Simulation summary

ordered Sr0.75Ca0.25Ag2Al2 [#107] | HISS | mean atomic volume 22 Å3/atom
ScMnAsO [P4/nmm], neutral Mn vacancy, 32-atom cell | DFT (r2SCAN) | DOS within ~0.4 eV of EF 0.375 states/eV per atom | spin polarization P close to the Fermi level 18.39 % | largest atomic spin magnetic moment 3.799 μB
Ba2As [#139], P_{As} center, 1 in 10 | hybrid DFT (HSE06) | substitution energy E_sub 0.4 eV
Ga3AlAsSb3 [P1], neutral Ga vacancy (site 1 of 3), 32-atom cell, from the pure elements | r2SCAN+SOC (remark: doubtful: it includes the strain energy of another functional's geometry) | defect formation energy 2.7 eV
Al3Mn2Si2 [#8], (010) surface, 4.5 Å film | SevenNet-0 (machine-learned potential) (remark: doubtful: the cells may differ in a second way, such as a distortion that only some of them made, so their differences needn't come from the stated change) | surface energy 1.4 J/m²
Ir3Zn [P-6m2] | DFT (r2SCAN) | DOS within ~0.2 eV of EF 0.863 states/eV per atom | average band velocity magnitude at EF 4.294 10⁵ m/s
Cr3C [#62], (010) surface, 13.2 Å film | hybrid DFT (HSE06) (remark: doubtful: it includes the strain energy of another functional's geometry) | surface energy 3.7 J/m²
Cu2MgSr [#194], C_{i}^0 center, 32-atom cell | r2SCAN+SOC | DOS within ~0.4 eV of EF 0.448 states/eV per atom
Al2Co3Fe [#123], Ir_{Co} center (8-fold site), 1 in 12 | PBEsol+DMFT | largest persistent d-electron local moment in the paramagnet 2.530 μB | maximum short-time (τ = 0) d-shell moment 2.752 μB
AlMn4Ge [#26], Zn_{Al} center, 1 in 4 | DFT (r2SCAN) (remark: doubtful: the result may have an error that comes from the set-up or the analysis) | average nearest-neighbor distance at the 12-coordinate dopant site 2.725 Å
MnBiS2Cl [Pnma], (010) surface, 3.8 Å film | hybrid DFT (HSE06) (remark: not the ground state) | average nearest-neighbor distance ⟨dNN⟩ 2.438 Å | slab thickness between the outermost nuclei 2.853 Å | shortest interatomic distance 2.339 Å
PdCo6 [#139], (100) surface, 6.3 Å film | vdW-DF | vacuum work function 4.2 eV
Pb3CaGe2O8 [#5] | SevenNet-0 (machine-learned potential) | ω_max(Γ) of the simulation cell 713.9 cm-1
kesterite ZnCu2GeS4, Ga_{Zn} center, 1 in 4 | DFT (LDA) | theoretical maximum gap around the Fermi energy 0.331 eV | theoretical occupied-unoccupied gap 0.000 eV [expt.: undoped ZnCu2GeS4 (I-4): band gap 2.11 eV (10 K, optical transmission)]
ordered ZnSe0.5Te0.5 [#8], S_{Te} center (site 2 of 3), 1 in 9 | DFT (LDA) (remark: doubtful: it includes the strain energy of another functional's geometry) | substitution energy E_sub -0.8 eV
ordered Mg0.5Cd0.25Hg0.25Te [#156], (11-20) surface, 4.6 Å film | vdW-DF2 | conduction band minimum below the vacuum level 3.2 eV
PtSe2Br2 [#12], ultrathin sheet, 1 layer | optB88-vdW | theoretical energy gap 0.8 eV
Cu4O3 [#141], P_{O} center (site 1 of 2), 1 in 12 | DFT (r2SCAN) | DOS within ~0.4 eV of EF 0.241 states/eV per atom | spin polarization P close to the Fermi level -28.70 % | net spin magnetisation per cell 3.008 μB | largest atomic spin magnetic moment 0.554 μB
Be2Hg2STe3 [Pmm2], Mg substituting for Be (next to 4 Te), 1 in 8 | hybrid DFT (HSE06) | theoretical maximum gap around the Fermi energy 0.994 eV | theoretical occupied-unoccupied gap 0.994 eV
NiPd2Te6 [#12], (010) surface, 8.0 Å film | DFT (r2SCAN) | surface energy 0.5 J/m²
CaSr2O3 [#164] | SevenNet-l3i5+D3(BJ) (machine-learned potential) | enthalpy of formation -2.9 eV/atom
K2Cu2GeS4 [P2/c] | DFT (r2SCAN) | lattice parameter a 7.077 Å | unit-cell parameter b 5.339 Å | lattice parameter c 11.11 Å
Fe13Ge3 [#221], Bi_{Ge} center, 1 in 6 | DFT (PBEsol) | substitution energy E_sub 2.7 eV
IrLu4La2Te2 [#38] | hybrid DFT (HSE06) | DOS within ~0.4 eV of EF 0.632 states/eV per atom | ω_max(Γ) of the simulation cell 144.2 cm-1
Ti5Ru [P63/mmc], (10-10) surface, 14.1 Å film | DFT (r2SCAN) | average nearest-neighbor distance ⟨dNN⟩ 2.582 Å | slab thickness between the outermost nuclei 12.74 Å | shortest interatomic distance 2.468 Å
NbSe5 [Cmcm], sheet, 2 layers | DFT (r2SCAN) | DOS within ~0.2 eV of EF 0.298 states/eV per atom
MgBaSe2O8 [#148] | DFT (r2SCAN) | elastic constant C44 37.62 GPa | VRH Poisson's ratio 0.242 | longitudinal sound velocity vl (polycrystalline) 4.615 km s⁻¹ | S-wave velocity of the polycrystalline material 2.693 km s⁻¹ | Debye temperature (elastic) 371.2 K
InAl2P2Sb [I-4m2] | DFT (PBEsol) | K0 67 GPa
MnK2H6 [#225], Bi_{Mn} center, 1 in 4 | DD-RSH-CAM | theoretical occupied-unoccupied gap 1.760 eV | largest atomic spin magnetic moment 3.062 μB
L12 Rh3Ti, Lu_{Ti} center, 25% Lu | hybrid DFT (HSE06) | DOS within ~0.4 eV of EF 0.614 states/eV per atom
CuNiCo [#99], (110) surface, 3.5 Å film | DFT (PBEsol) | surface energy 2.4 J/m²
ordered In1.5Ga1.5S4 [#44] | hybrid DFT (HSE06) | DOS within ~0.4 eV of EF 0.246 states/eV per atom